Simulation summary

Q: What does GGA-PBEsol give for orthorhombic Hf3GeN [No. 63]?
A: The atomic volume is 15.8 Å³/atom.

Task: estimate the GGA-PBE result for La2CrO6 [I-42m].
Answer: atomic volume 16.1 Å³/atom
When La2CrO6 (C2/c) is measured, the volume is 14.26 Å³/atom (diffraction).

Task: estimate the r²SCAN+U+rVV10 result for monoclinic MgFe2TeCl4 [No. 5].
Answer: total magnetic moment per atom 0.00 Bohr magnetons per atom

Task: estimate the r²SCAN+rVV10 result for rhombohedral TlDySe2 [No. 166].
Answer: formation energy from the elements -1.60 eV per atom

Task: estimate the r²SCAN result for Cs3Au4Ga [Pmmn].
Answer: atomic volume 37.8 Å³/atom

Task: estimate the diffusion Monte Carlo on cohesion (with LDA's fixed nodes) result for tetragonal Be3P2 (beryllium phosphide) [No. 142].
Answer: atomisation energy per atom calculated with diffusion QMC 3.55 eV per atom

Task: estimate the r²SCAN result for hexagonal TiWC2 [No. 194].
Answer: formation energy from the elements -0.60 eV per atom

Q: What does r²SCAN give for monoclinic V3BrCl5 [No. 8]?
A: The energetic preference for ferromagnetism over the lowest-lying alternative ordering is -13 meV per magnetic atom.